Calculated properties

According to PBE, trigonal TiTa5Al2C4 (#156) (uniaxial [11-20] strain of -2.4%, laterally clamped) has a mean density of states in a window of roughly ±0.4 eV centred on EF of 0.271 states/eV per atom.
At the vdW-DF-cx level, trigonal MgZn5Se3Te3 (#156) shows an average volume per atom of 27.0 Å^3/atom.
Experimentally, SrHfO3 (Pnma) has a band gap of 6.1 eV (film, spectroscopic ellipsometry). According to HSE06@PBE, tetragonal perovskite strontium hafnate has a calculated Eg (direct) of 5.886 eV.
According to PBEsol, tetragonal NbWAl6 (#123) (P = 4 GPa) (remark: without LO-TO splitting) has a maximum zone-center phonon frequency (no LO-TO splitting) of 388 cm⁻¹.
According to Stillinger-Weber (force field), trigonal ordered Cd0.25Hg0.25Zn0.5S (#156) (remark: without LO-TO splitting) has a maximum zone-center phonon frequency (no LO-TO splitting) of 449 cm⁻¹.
In experiments on Cr2O3 (R-3c), the ordered moment is 2.48 μB (for Cr, by spherical neutron polarimetry). In experiments on Cr2O3 (corundum, R-3c), the smallest direct gap is 3.2 eV (film, 300 K, UV-Vis-IR absorption). At the r²SCAN0 level, Cr2O3 (R-3c) shows a calculated Eg (direct) of 6.078 eV and a largest local magnetic moment (spin contribution) of 2.855 μB.
According to LDA, a free-standing 2D crystal of BiSb3SeTe5 has a calculated Eg of 0.70 eV.
According to CHGNet 0.3.0 (machine-learned potential), tetragonal SrFeCO2 (#123) (under uniaxial strain of +1.5% in the [001] direction) has an energy relative to the unstrained structure of 1.810 meV per atom and a uniaxial tensile stress (negative in compression) of 2.892 GPa.
At the rev-vdW-DF2 level, tetragonal ordered PbHf0.5Ti0.5O3 (#99) shows a harmonic mean of the directional hole effective masses of 0.558 mₑ.
At the PBEsol level, trigonal Co5Ag2Cu (#156) (ε_biax = -0.75% in the (0001) plane) shows a total magnetic moment per atom of 1.00 μB/atom.
At the PBEsol level, tetragonal Y2Ni2O3S3 (#115) shows a mean density of states in a window of roughly ±0.2 eV centred on EF of 0.330 states/eV per atom.
According to SevenNet-0 (machine-learned potential), cubic LiInIr4O8 (#216) has a lowest optical phonon frequency at Γ (imaginary shown as negative) of 55.77 cm⁻¹.
According to PBEsol, cubic KTlCr2F6 (#225) (ε_biax = +3% in the (001) plane) has an average volume per atom of 14.8 Å^3/atom.
According to PBE+D3, α-sodium aluminate (ε_biax = -2.4% in the (0001) plane) has an average volume per atom of 9.1 Å^3/atom.
According to PET-OMat-S (machine-learned potential), W3MoO12 (P4) (-2% biaxial strain in the (100) plane) has an energy relative to the unstrained structure of 8.807 meV per atom and a mean in-plane stress σ∥ (positive = tensile) of -5.353 GPa.
At the r2SCAN level, InBAsSb (Pmm2) shows a mean density of states in a window of roughly ±0.2 eV centred on EF of 0.448 states/eV per atom and a Fermi velocity averaged over the Fermi surface of 6.979 10⁵ m/s.
According to revPBE+SOC, cubic ruthenium (#225) has a mean density of states in a window of roughly ±0.2 eV centred on EF of 1.059 states/eV per atom and a Fermi velocity averaged over the Fermi surface of 6.867 10⁵ m/s.
Measurements on unstrained CdSe (P63mc) find a hole mass of 0.6 m_e. According to PBE, zinc-blende cadmium selenide (#216) (ε_biax = +2% in the (001) plane) has a harmonic mean of the directional hole effective masses of 0.119 mₑ, an energy relative to the unstrained structure of 2.713 meV per atom and a mean in-plane stress σ∥ (positive = tensile) of 0.791 GPa.
At the PBEsol level, rhombohedral BaHfN2 (#160) shows a ΔEf of -1.07 eV per atom.
At the rev-vdW-DF2 level, trigonal ordered W0.25Mo0.75Se0.5Te1.5 (#156) (ε_biax = +3% in the (0001) plane) shows a strain perpendicular to the (0001) plane of -1.471 %.
According to LDA, orthorhombic ordered Zr0.5Ti0.5TaSi (#38) (P = 6 GPa) has a mean density of states in a window of roughly ±0.2 eV centred on EF of 0.845 states/eV per atom.
In the lab, Pt3Fe (Pm-3m) shows an ordered moment of 3.3 μB (for Fe, neutron diffraction). At the PBE level, L12 Pt3Fe (remark: not the ground state) shows a C12 of 183.8 GPa, a C44 of 105.5 GPa, a largest local magnetic moment (spin contribution) of 3.215 μB, an intraband plasma frequency ωp (isotropic average) of 5.691 eV, a ⟨ρλ⟩ (orientational average) of 8.053 10⁻¹⁶ Ω m² and a Poisson's ratio (Voigt–Reuss–Hill average) of 0.330.
At the revPBE level, a free-standing 2D crystal of NbMoSe4 (under an in-plane biaxial strain of +0.75%) shows a mean density of states in a window of roughly ±0.2 eV centred on EF of 0.599 states/eV per atom.
At the PBEsol level, a free-standing 2D crystal of WSSe (+0.75% uniaxial strain along the shortest lattice vector) shows a mean NN distance of 2.441 Å, a distance between the outermost atomic planes of 3.236 Å, a distance from tungsten to the closest atom in its first coordination shell of 2.403 Å, a distance from tungsten to the furthest atom in its first coordination sphere of 2.523 Å and a lateral strain ε_lat (in-plane) of -0.143 %.
Measurements on PtSe2 (P-3m1) find a volume of 20.18 Å³/atom (diffraction). At the vdW-DF-cx level, 1T-platinum diselenide (#164) shows an average volume per atom of 20.8 Å^3/atom.
According to MACE-MPA-0 (machine-learned potential), tetragonal MnFe6Pt (#123) has a bulk modulus K of 131 GPa.
At the PBE level, cubic CoFeCr4S8 (#216) (remark: not the ground state; doubtful) shows a total magnetic moment per atom of 0.84 μB/atom.
Experiment gives Te (P3221) a volume of 33.77 Å³/atom (diffraction). At the LDA level, cubic tellurium (#221) (initial space group: Pmma) shows an average volume per atom of 31.4 Å^3/atom.
According to PBE, monoclinic ordered NiGe0.25Si0.75 (#6) (ε_biax = +0.8% in the (001) plane) has a length of lattice vector a of 5.292 Å, a cell length b of 3.402 Å, a cell length c of 5.644 Å, a calculated density of 6.401 g/cm³, a mean NN distance of 2.309 Å and a distance from silicon to the closest atom in its first coordination shell of 2.286 Å.
At the TPSS level, hexagonal ordered HfTa0.5Nb0.5N2 (#187) (P-6m2-type order, 20% pairs of dissimilar atoms) shows a mean density of states in a window of roughly ±0.4 eV centred on EF of 0.311 states/eV per atom.
At the PBE level, cubic Mg3BiH3 (#221) shows a harmonic mean of the directional hole effective masses of 0.559 mₑ.
At the PBE level, rhombohedral ScGa2AlO6 (#146) (+3% equibiaxial strain in (0001), other strain components zero) shows a mean in-plane stress σ∥ (positive = tensile) of 13.12 GPa.